First-principles data

Q: What does DFT-LDA give for AgCu5 in P4/mmm (-0.75% uniaxial strain along [110])?
A: The V/N is 11.8 A^3/atom.

Task: estimate the PET-MAD-S 1.6 (machine-learned potential) result for Ti6MoSn in Pm-3.
Answer: V/N 17.2 A^3/atom

Task: estimate the rVV10 result for CdPbSe2 in P4/mmm.
Answer: V/N 27.5 A^3/atom

Task: estimate the PET-OMat-S (machine-learned potential) result for chromium disilicide in Fddd (+3% (001) biaxial strain).
Answer: V/N 12.3 A^3/atom
In experiments on unstrained CrSi2 (P6422), the volume is 12.02 Å³/atom (diffraction).